Computed values

According to PBEsol, hexagonal BaSe<sub>3</sub>V (P6<sub>3</sub>/mmc) (spin polarisation off) has a cell parameter a of 6.928 Å, a c-axis length of 5.661 Å, a theoretical density of 6.002 g/cc and an average nearest-neighbor distance ⟨d<sub>NN</sub>⟩ of 2.678 Å. Experimentally, BaSe3V (P63/mmc) has a = 6.999, c = 5.862 Å (295 K). According to PBE, GeSi7C8 (P3m1) has an electron band mass of 0.35 m_e. At the PET-OMat-S (machine-learned potential) level, tetragonal Al<sub>7</sub>Cd (P4/mmm) shows an isotropic shear modulus μ (Hill approximation) of 18.50 GPa, a Hill Young's modulus E<sub>H</sub> of 50.99 GPa, an elastic stiffness constant C<sub>11</sub> of 92.00 GPa, an elastic stiffness constant C<sub>12</sub> of 63.41 GPa, an elastic stiffness constant C<sub>13</sub> of 54.45 GPa and an elastic stiffness constant C<sub>33</sub> of 100.6 GPa. At the MACE-MPA-0 (machine-learned potential) level, AsTe (Fm-3m) shows an average volume per atom of 26 Å³ per atom. According to PBE, cubic Ag<sub>3</sub>Cl<sub>4</sub>Li (P-43m) has a lowest ω<sub>opt</sub>(Γ) (< 0 if imaginary) of 27.54 cm⁻¹, a direction-averaged optical dielectric constant of 3.335, a polarization-averaged long-wavelength refractive index of 1.826 and an optical anisotropy Δn (n<sub>e</sub> − n<sub>o</sub>) of 0.000. According to rev-vdW-DF2, orthorhombic Cd<sub>3</sub>Ga<sub>2</sub>Zn<sub>3</sub> (Amm2) (remark: doubtful: it includes the strain energy of another functional's geometry) has a ΔE<sub>f</sub> of 0.1 eV atom⁻¹. At the r2SCAN level, α-PbO2-type O<sub>2</sub>Ti shows a direction-averaged optical dielectric constant of 6.690 and a polarization-averaged long-wavelength refractive index of 2.587. As measured, O2Ti (P42/mnm) has an electronic permittivity of 6.34 (average over crystal directions). As measured, O2Ti (anatase, I41/amd) has a refractive index of 2.554 (at 589 nm). At the PBE0@PBE level, YAgTe2 (P-421m) (-2% uniaxial strain along [110]) shows a calculated energy band gap of 2.2 eV. At the MACE-MPA-0 (machine-learned potential) level, CrNi2B3 (Amm2) (remark: without LO-TO splitting) shows a highest phonon wavenumber at q = 0 (without LO–TO splitting) of 709 cm⁻¹. According to LDA, cubic perovskite BaO<sub>3</sub>Zr has a calculated energy band gap of 3.2 eV. Experimentally, it has a band gap of 5.0 eV (perovskite, powder, optical spectroscopy). At the GFN1-xTB (tight binding) level, tetragonal AsIn<sub>2</sub>P (P-4m2) shows an average volume per atom of 27 Å³ per atom. At the TPSS level, orthorhombic O<sub>4</sub>TiW (Cmmm) shows an average DOS within approximately ±0.2 eV of the Fermi level of 0.584 states/eV per atom. According to PBEsol, TiTaNbCo9 (P4mm) (+3% biaxial strain in the (110) plane, other dimensions held) has an average nearest-neighbor distance ⟨d<sub>NN</sub>⟩ of 2.523 Å, a minimum first-shell distance around Nb of 2.523 Å and a distance from niobium to the furthest atom in its first coordination sphere of 2.599 Å. According to PBE, orthorhombic C<sub>2</sub>N<sub>3</sub>Nb<sub>3</sub>Ta<sub>2</sub> (Amm2) has a cell parameter a of 2.876 Å, a b-axis lattice constant of 2.999 Å, a c-axis length of 25.91 Å, a theoretical density of 10.50 g/cc and an average nearest-neighbor distance ⟨d<sub>NN</sub>⟩ of 2.238 Å. According to PET-OMAD-S (machine-learned potential), HfZr2SnS8 (C2/m) has a bulk elastic modulus of 41 GPa. According to revPBE, trigonal CoPtRuSi<sub>6</sub> (P-3m1) (ordered P-3m1 structure with 33% unlike-atom pairs) (remark: doubtful: it includes the strain energy of another functional's geometry) has an energy per atom referenced to the P3m1 atomic arrangement of 0.846 meV per atom. According to PBEsol, tetragonal IrNi (P4/mmm) has an average volume per atom of 12 Å³ per atom. According to PBE, tetragonal CoGa<sub>5</sub>Lu (P4/mmm) (uniaxially strained by -1% along [001]) has an average DOS within approximately ±0.2 eV of the Fermi level of 0.305 states/eV per atom, a strain energy of 0.753 meV per atom and a uniaxial stress (+ tensile, − compressive) of -1.385 GPa. According to SevenNet-l3i5 (machine-learned potential), Ga4PAs2Sb (R3m) (remark: without LO-TO splitting) has a highest phonon wavenumber at q = 0 (without LO–TO splitting) of 320 cm⁻¹. According to LAK, tetragonal Co<sub>2</sub>Ni<sub>3</sub>Si<sub>10</sub> (I4/mmm) (at 6 GPa) has an average DOS within approximately ±0.4 eV of the Fermi level of 0.146 states/eV per atom. According to PBE+D3, Ga8Se7S (P3m1) (-2.4% biaxial strain in the (0001) plane) has a calculated energy band gap of 1.4 eV. At the PBEsol level, orthorhombic CdO<sub>7</sub>Zn<sub>6</sub> (Imm2) shows an average volume per atom of 12 Å³ per atom. According to PBE, Pb3HgTe4 (R3m) has a theoretical density of 6.170 g/cc, an average nearest-neighbor distance ⟨d<sub>NN</sub>⟩ of 3.027 Å, a cell parameter a of 4.671 Å, a c-axis length of 56.93 Å and an average distance from the Pb site to its 4 nearest neighbors of 3.198 Å. According to PBEsol, cubic FeNi (Pm-3m) has a ΔE<sub>f</sub> of 0.1 eV atom⁻¹.